Computed values

We ran r2SCAN meta-GGA on TlInSe2 in R-3m and found that its mean atomic volume is 27 A^3/atom. Experiment gives TlInSe2 (I4/mcm) a volume of 27.77 Å³/atom (diffraction).
We ran r2SCAN, at 300 K with vibrations on Ca$_2$Si$_5$N$_8$ in Cc and found that its phonon-corrected volume V at room temperature from the r2SCAN meta-GGA is 12.11 A^3/atom.
We ran r2SCAN meta-GGA on Ba₂CsSiO₄F in I4/mcm and found that its E$_{form}$ is -3.1 eV/atom.
We ran r2SCAN meta-GGA on Ga$_2$Y$_4$O$_9$ in P2$_1$/c and found that its degree of cancellation of the positive thermal expansivity contribution by negative-γ phonon modes at room temperature (r2SCAN meta-GGA) is 1 % and its r2SCAN full-QHA average linear CTE at room temperature is 6.4 ×10⁻⁶ K⁻¹.
We ran r2SCAN meta-GGA on a (001) slab of AgCaI$_3$ in C2/m and found that its surface formation energy is 0.0 J/m2.
When VMg$_2$O$_3$ in I4/mmm (temperature: 300) is calculated with Boltzmann equation in r2SCAN (remark: without scattering by spins), the isotropic average of the lattice thermal conductivity at room temperature at the r2SCAN level is 33.4 W/m·K, the lowest directional κ$_L$ at room temperature (r2SCAN, phonon BTE) is 22.79 W/m·K and the max-to-min anisotropy ratio of the phonon thermal conductivity at room temperature from r²SCAN BTE calculations is 1.70.
We ran HSE06 hybrid DFT on HgGa2SiAs4 in I-42m and found that its computed E$_{gap}$ is 0.9 eV.
When PtW$_5$C$_4$ in P$\bar{6}$m2 is calculated with r2SCAN meta-GGA, the mean atomic volume is 11 A^3/atom.
When 3R-ScAgO$_2$ is calculated with r2SCAN meta-GGA, the high-frequency dielectric constant ε$_∞$ (r2SCAN) is 5.38.
When PtNi$_4$Co$_4$ in I4/mmm is calculated with r2SCAN meta-GGA, the mean atomic volume is 11 A^3/atom.
When Re$_2$SeS$_3$ in Imm2 is calculated with HSE06 hybrid DFT, the computed E$_{gap}$ is 1.2 eV.
When Be$_2$TeSe in Pna2$_1$ is calculated with r2SCAN+rVV10, the E$_{form}$ is -0.7 eV/atom.
When Ga$_4$InMg$_2$ in I4/mmm is calculated with r2SCAN meta-GGA, the energy width of the hyperbolic regime is 0.00 eV, the metric chroma (C*) is 4, the lightness L* is 86, the CIE a* is -1, the b* (yellowness/blueness) is -4 and the lowest plasma energy E$_p$ over electric-field directions is 3.92 eV.
We ran HSE06 hybrid DFT on Be$_2$GeSiN$_4$ in Pc and found that its computed E$_{gap}$ is 6.1 eV.
When SbPO$_4$ in P2$_1$/m is calculated with r2SCAN+rVV10, the shear modulus is 24 GPa and the Young's modulus of elasticity is 62 GPa.
We ran r2SCAN meta-GGA on the (310) surface of FeCo3Be4 in Im-3m and found that its surface formation energy is 2.4 J/m2.
We ran r2SCAN meta-GGA on NaLaSn$_2$P$_4$S$_{12}$ in P1 (gap: HSE06, wavelength: 1550, thickness: 500) and found that its computed Kane energy at the minimum direct band gap is 0.05 eV.
We ran r2SCAN meta-GGA on Ta$_2$SnO$_6$ in P4 and found that its mean atomic volume is 14 A^3/atom. Measurements on Ta2SnO6 (Cc) find a volume of 12.85 Å³/atom (diffraction).
We ran r2SCANh on HgZn4Si5As10 in P1 and found that its electronic part of the relative permittivity (ε$_{el}$) is 10.82, its lowest optical phonon frequency at Γ is 39 cm^-1 and its highest zone-centre phonon wavenumber with the longitudinal-optical (LO) correction is 416 cm^-1.
We ran strained cells' levels (r2SCAN, without spin-orbit coupling) on CuTeCl$_5$ in P$\bar{1}$ and found that its deformation potential constant E$_1$ for electrons is 2.2 eV.
We ran r2SCAN+rVV10 on Sn$_2$Na$_2$Br$_3$Cl$_3$ in R3 (remark: without LO-TO splitting) and found that its ω$_{max}$(Γ) is 220 cm^-1.
When Au$_2$Zn$_2$CuAgSi$_2$Te$_8$ in P2 is calculated with strained cells' levels (r2SCAN, without spin-orbit coupling), the deformation potential E$_{def}$ of the valence band is 2.5 eV.
We ran r2SCAN+rVV10 on SnZnFe$_4$Ta$_2$ in P4/mmm and found that its bulk modulus B$_0$ is 162 GPa.
When InAuTi in F$\bar{4}$3m (temperature: 300, bands: hse06, carriers: holes, doping: 19) is calculated with phonons at Γ and the response to a field (r2SCAN), the AMSET input static dielectric constant ε$_0$ is 29.1 and the effective polar optical phonon energy is 26 meV.
When Rh$_2$ScTmTe$_2$ in P$\bar{4}$m2 is calculated with HSE06 hybrid DFT (remark: 4f levels left out), the computed direct band gap is 0.80 eV.
We ran r2SCAN with independent particles and HSE06's gap, where absorption reaches 1 per μm on WHg$_2$O$_4$ in P2$_1$/c (remark: by direct transitions alone, 0.19 eV above the indirect gap) and found that its photon energy at which the absorption coefficient reaches 1 μm⁻¹ is 3.54 eV.
When AlGaO$_3$ in Pna2$_1$ is calculated with r2SCAN meta-GGA, the splitting between the lowest and next conduction bands at the conduction band minimum is 1.84 eV, the minimum energy spacing between the highest and second-highest valence bands near the band edge is 0.00 eV, the lowest hole effective mass in any crystal direction is 4.01 m₀, the effective hole mass m$_h$* along the direction of largest mass is 25.34 m₀, the energy separation between the VBM and the opposite-spin valence band edge is 0.00 eV and the energy separation between the highest and second-highest valence bands at the VBM k-point is 0.01 eV.
We ran r2SCAN+U on V$_3$KSi$_2$O$_9$ in P6$_3$/mmc and found that its magnetization M is 0.0 Bohr magnetons per atom.
When CaSr$_5$As$_4$ in Fdd2 is calculated with r2SCAN+rVV10, the density is 4.15 g/cm^3 and the cohesive energy E$_c$ is 3.75 eV/atom.
We ran GGA-PBEsol on BiSc$_3$N in Pm$\bar{3}$m and found that its density is 6.75 g/cm^3, its energy relative to competing phases is 93 meV atom⁻¹ and its D(E$_F$) is 0.79 per eV per atom.
We ran r2SCAN meta-GGA on Fe$_2$Mn$_3$ in P4$_1$32 (remark: the magnetic order is undecided) and found that its maximum atomic magnetic moment μ$_{max}$ is 3.83 μ_B, its magnetisation μ$_{0M}$ is 1.34 T, its absolute DOS spin polarization at E$_F$ is 28 % and its energetic preference for ferromagnetism over the lowest-lying alternative ordering is -99 meV per magnetic atom.
We ran r2SCAN meta-GGA on a (010) slab of Mg$_2$LaLi in Cmcm (differently terminated) and found that its electron work function is 2.7 eV.